Calculated properties

* orthorhombic Cd3S2Te [Fdd2], I_S (site 3 of 3), 1 in 8: r2SCAN+D3(BJ) computed maximum gap around the Fermi energy 1.068 eV, computed ε(lowest unoccupied) − ε(highest occupied) 0.000 eV
* tetragonal TaZr2Ge2 [P4/mbm]: r²SCAN cell volume per atom 18.4 Å3/atom
* (11-20) rhombohedral GdKS2 surface [R-3m], 6.1 Å film: HSE06 computed energy band gap 2.50 eV [expt.: GdKS2 (R-3m): optical gap 3.76 eV (at room temperature, from photoluminescence excitation spectra, on an Eu-doped single crystal)]
* cubic InPdZr6 [Pm-3], Va_Pd^{0}, 32-atom cell, from the pure elements: r2SCAN+SOC (remark: doubtful: it includes the strain energy of another functional's geometry) formation enthalpy 3.96 eV
* tetragonal Zr3GeO8 [I-42m], Mn_Ge, 1 in 4: DD-r2SCANH computed maximum gap around the Fermi energy 3.645 eV, computed ε(lowest unoccupied) − ε(highest occupied) 3.645 eV, net spin magnetic moment per cell 3 Bohr magnetons, largest local spin magnetic moment μ_spin 2.700 Bohr magnetons
* (010) orthorhombic Sc2SiSe surface [Cmcm], 10.4 Å film: r²SCAN mean nearest-neighbour distance 2.671 Å, slab thickness between the outermost nuclei 8.245 Å, minimum atomic pair distance r_min 2.501 Å
* (100) orthorhombic Sn2Ge3C surface [Imm2], 5.8 Å film: LDA density of states within about 0.2 eV of the Fermi energy 0.315 states/eV per atom
* (100) tetragonal ordered Mg0.2Cd0.4Hg0.4S surface [I-4m2], 8.3 Å film: HISS+SOC ionisation energy 6.76 eV
* orthorhombic InAsO4 [Cmcm], Va_As^{0}, 36-atom cell: PBEsol (remark: doubtful: the cell isn't fully relaxed) net spin magnetic moment per cell 1 Bohr magnetons, largest local spin magnetic moment μ_spin 0.273 Bohr magnetons
* (110) tetragonal CsBr2 surface [I4/mmm], 10.3 Å film: HSE06 EA 3.05 eV
* W4Ir5Zn [P4/mmm], (101) surface, 11.0 Å film: r2SCAN+SOC E_vac − EF 4.50 eV
* (10-10) hexagonal SnNiPd surface [P-62m], 6.1 Å film: r²SCAN density of states within about 0.2 eV of the Fermi energy 0.405 states/eV per atom
* tetragonal ordered Zr0.625Ti0.375N [P4/mmm]: HSE06 density of states within about 0.4 eV of the Fermi energy 0.302 states/eV per atom
* tetragonal Co4ZrP2 [P42/mnm], Va_Zr^{0}, 28-atom cell: r²SCAN density of states within about 0.4 eV of the Fermi energy 0.824 states/eV per atom, spin polarisation near the Fermi level -27.68 %, net spin magnetic moment per cell 15.38 Bohr magnetons, largest local spin magnetic moment μ_spin 1.111 Bohr magnetons
* monoclinic Ni2Co3V [C2/m]: PBEsol (remark: doubtful) cell volume per atom 10.5 Å3/atom
* LuAlTa2O8 [P2]: MACE-MPA-0 (machine-learned potential) elastic Debye temperature θD 409.6 K
* Ti4MoIr5 [P4/mmm]: HISS density of states within about 0.2 eV of the Fermi energy 0.465 states/eV per atom
* (100) orthorhombic CoZrSi surface [Pnma], 6.4 Å film: vdW-DF-cx (remark: doubtful: it includes the strain energy of another functional's geometry) γ_surf 2.77 J m-2
* (010) orthorhombic GaLaSe2 surface [Pmc21], 11.6 Å film: HSE06 mean nearest-neighbour distance 2.646 Å, slab thickness between the outermost nuclei 10.73 Å, minimum atomic pair distance r_min 2.462 Å
* wurtzite-stannite ZnCu2GeS4 [Pmn21], Bi_S (site 1 of 3), 1 in 16: HSE06 (remark: doubtful: it includes the strain energy of another functional's geometry) substitution energy 2.69 eV
* monoclinic ordered Pd2NiSi2.5Ge1.5 [Cm]: PBEsol cell volume per atom 15.0 Å3/atom
* tetragonal PtCs2Cl4 [P4/mmm], Ga_Pt, 1 in 4: r²SCAN computed maximum gap around the Fermi energy 1.214 eV, computed ε(lowest unoccupied) − ε(highest occupied) 0.736 eV
* BaNiSi [Cmce], (001) surface, 15.0 Å film: r²SCAN mean nearest-neighbour distance 2.574 Å, slab thickness between the outermost nuclei 13.64 Å, minimum atomic pair distance r_min 2.129 Å
* rhombohedral ZnHgCd4Te6 [R3], Te_Cd^{0} (site 1 of 2), 24-atom cell, from the pure elements: HSE06 formation enthalpy 2.54 eV
* monoclinic ordered CdS0.5Te0.5 [Pm], Ag_Cd (site 4 of 6), 1 in 12: r²SCAN (remark: doubtful: the moment doesn't fit the electron count, so bands are partly filled on this k-mesh) net spin magnetic moment per cell 0.555 Bohr magnetons, largest local spin magnetic moment μ_spin 0.090 Bohr magnetons
* (100) orthorhombic CaNaClBr2 surface [Cmcm], 4.1 Å film: PBEsol γ_surf 0.24 J m-2
* (100) monoclinic AlNi5Pt6 surface [C2/m], 12.9 Å film: r²SCAN net magnetic moment μ 0.51 μ_B/atom
* (11-20) rhombohedral ordered Mg0.4Cd0.6S0.6Te0.4 surface [R3m], 6.4 Å film: HSE06 EA 3.44 eV
* CoAgCu6 [P4/mmm], neutral Co vacancy, 32-atom cell, from the pure elements: PET-OMat-S (machine-learned potential) formation enthalpy 0.49 eV
* PtZr2Ge, thin (010)-oriented layer, about 8 Å thick (on the ordered crystal's own axes): LDA E_vac − EF 3.77 eV
* monoclinic WBa3O5Cl2 [P21/m], Va_W^{0}, 44-atom cell: PBEsol (remark: doubtful: the cell isn't fully relaxed) net spin magnetic moment per cell 2 Bohr magnetons, largest local spin magnetic moment μ_spin 0.474 Bohr magnetons
* chalcopyrite CdSiAs2 [I-42d]: r²SCAN B0 69 GPa